Computed values

Within RPA@PBEsol, MnFe [P4/mmm] (remark: doubtful: it includes the strain energy of another functional's geometry) is found to have an energy relative to the CuPt type structure of -5.84 meV/atom.

Within r2SCAN+rVV10, monoclinic Mo$_{3}$Se$_{2}$S$_{2}$Te$_{2}$ [Cm, monoclinic] (under 4.5 GPa) is found to have a lattice constant a of 12.69 Å, a lattice constant b of 3.297 Å, a lattice constant c of 9.879 Å, a density of 7.177 g/cm³, a mean distance to the nearest neighbour of 2.488 Å and a shortest distance from S to its first shell of neighbours of 2.393 Å.

Within PET-MAD-S 1.6+D3(BJ) (machine-learned potential), orthorhombic MgZn$_{4}$Se$_{4}$Te [Imm2, orthorhombic] (biaxially strained by -2.4% in the (001) plane) is found to have an energy relative to the unstrained cell of 6.370 meV/atom and a mean in-plane stress, positive in tension of -1.827 GPa.

Within r2SCAN, tetragonal intermetallic CoIr$_{4}$Zn [P4/mmm, tetragonal] is found to have a net moment of 0.30 μB per atom.

Within DSH, orthorhombic SiI$_{3}$At [Pmn2$_{1}$, orthorhombic] (under 2 GPa) is found to have a computed band gap of 3.27 eV.

Within r2SCAN+D3(BJ), monoclinic C$_{2}$CuN$_{2}$Se$_{2}$ [C2/m, monoclinic] is found to have a volume of 17.7 Å³ per atom.

Within WC, MgSc2Fe [P4/mmm] (remark: doubtful) is found to have a mean Fermi velocity of 3.173 10⁵ m/s.

C13H9BrN2O2Te [P21/c] was studied in HSE06+D3 (remark: doubtful), where its hole mass (harmonic mean over directions) equals 3.976 m_e.

orthorhombic lead mercury selenide PbHgSe$_{2}$ [Amm2, orthorhombic] (under 2 GPa) was studied in HSE06, where its computed band gap equals 0.00 eV.

Na2HgMnCl6 [R3] was studied in PBEsol, where its net moment equals 0.50 μB per atom.

Within r2SCAN+rVV10, monoclinic C$_{10}$H$_{6}$B$_{2}$F$_{4}$N$_{4}$ [C2/m, monoclinic] (remark: doubtful: it includes the strain energy of another functional's geometry) is found to have an energy of formation of -0.53 eV per atom.

Rb2MgIBr3 [Immm] (at 3 GPa) was studied in HSE06, where its computed band gap equals 4.69 eV.

tetragonal PtPdGeSi [P4mm, tetragonal] was studied in MACE-MPA-0 (machine-learned potential), where its energy of formation equals -0.43 eV per atom.

Within SG4, orthorhombic tin platinum sulfide SnPtS$_{4}$ [Imma, orthorhombic] is found to have a volume of 21.8 Å³ per atom.

triclinic CH$_{7}$Ga$_{3}$O [P-1, triclinic] (under 1.5 GPa) was studied in r2SCAN+D3(BJ), where its computed band gap equals 2.85 eV.

Within BEEF-vdW, trigonal intermetallic Ta$_{2}$W$_{3}$Co$_{4}$ [P-3m1, trigonal] is found to have a volume of 14.5 Å³ per atom.

hexagonal chromium oxide CrO [P-62m, hexagonal] was studied in TASK (remark: not the ground state), where its net moment equals 1.88 μB per atom.

Pt6GeSi2 [Cmcm] was studied in SCAN (remark: doubtful: it includes the strain energy of another functional's geometry), where its energy of formation equals -0.77 eV per atom.

tetragonal Ti$_{2}$CrIr$_{2}$CuGa$_{2}$ [P-4m2, tetragonal] (ordered P-4m2 structure with 33% unlike-atom pairs) was studied in r2SCAN, where its density of states within about 0.4 eV of the Fermi level equals 0.628 states/eV per atom and its energy relative to the P-4m2 order with 100% unlike pairs equals 158.2 meV/atom.

Within PBEsol, LiGeBiSe3 [P3m1] (P3m1 order with 50% unlike pairs) is found to have an energy relative to the P3m1 order with 33% unlike pairs of -1.695 meV/atom.

Within PBEsol, monoclinic TiSi$_{2}$O$_{6}$ [C2, monoclinic] is found to have a mean distance from the Ti site to its 4 nearest neighbours of 1.804 Å.

AgAlTe2 [I-42d] was studied in GLLB-SC, where its computed smallest direct gap equals 2.292 eV. As measured, it has a band gap of 2.35 eV.

CsSnTe2 [I4/mcm] was studied in r2SCAN, where its volume equals 40.9 Å³ per atom.

Within PET-MAD-S 1.6 (machine-learned potential), YPo [P63/mmc] is found to have a volume of 31.5 Å³ per atom. Experimentally, YPo (Fm-3m) has a volume of 30.53 Å³/atom (diffraction).

Within r2SCAN+D3(BJ), monoclinic C$_{8}$H$_{6}$Te$_{2}$ [P2$_{1}$/c, monoclinic] (remark: doubtful) is found to have a hole mass (harmonic mean over directions) of 1.439 m_e.

2H-SrNiO$_{3}$ (-1.5% axial strain in the [1-100] direction) was studied in MS1, where its computed band gap equals 2.02 eV.

tetragonal calcium zirconium titanium oxide Ca$_{2}$ZrTiO$_{6}$ [P4/mmm, tetragonal] was studied in LDA, where its volume equals 12.2 Å³ per atom.

Within MACE-MPA-0 (machine-learned potential), tetragonal intermetallic Fe$_{5}$RhPt$_{2}$ [I4/mmm, tetragonal] (biaxially strained by +2% in the (001) plane) is found to have a volume of 13.6 Å³ per atom.

tetragonal intermetallic HfPtIn$_{5}$ [P4/mmm, tetragonal] was studied in PET-OMat-S (machine-learned potential), where its shear modulus (Hill average) equals 21.65 GPa, its Young's modulus (Hill average) equals 59.32 GPa, its elastic constant C11 equals 118.4 GPa, its elastic constant C12 equals 41.60 GPa, its elastic constant C13 equals 66.69 GPa and its elastic constant C33 equals 98.93 GPa.

Within r2SCAN, CaCu2TiS4 [I222] (at 3 GPa) is found to have a lattice constant a of 6.082 Å, a lattice constant b of 6.568 Å, a lattice constant c of 7.460 Å, a density of 3.826 g/cm³, a mean distance to the nearest neighbour of 2.326 Å and a mean distance from the Ca site to its 8 nearest neighbours of 2.990 Å.

hexagonal intermetallic TiNi$_{7}$ [P-6m2, hexagonal] was studied in PBEsol, where its density equals 8.794 g/cm³, its mean distance to the nearest neighbour equals 2.452 Å, its lattice constant a equals 4.977 Å, its lattice constant c equals 4.037 Å and its mean distance from the Ti site to its 12 nearest neighbours equals 2.495 Å.

Within r2SCAN, orthorhombic intermetallic NiAg$_{8}$In$_{5}$ [Amm2, orthorhombic] (under 5 GPa) is found to have a lattice constant a of 4.555 Å, a lattice constant b of 3.051 Å, a lattice constant c of 35.60 Å, a density of 10.04 g/cm³, a mean distance to the nearest neighbour of 2.818 Å and a shortest distance from Ni to its first shell of neighbours of 2.797 Å.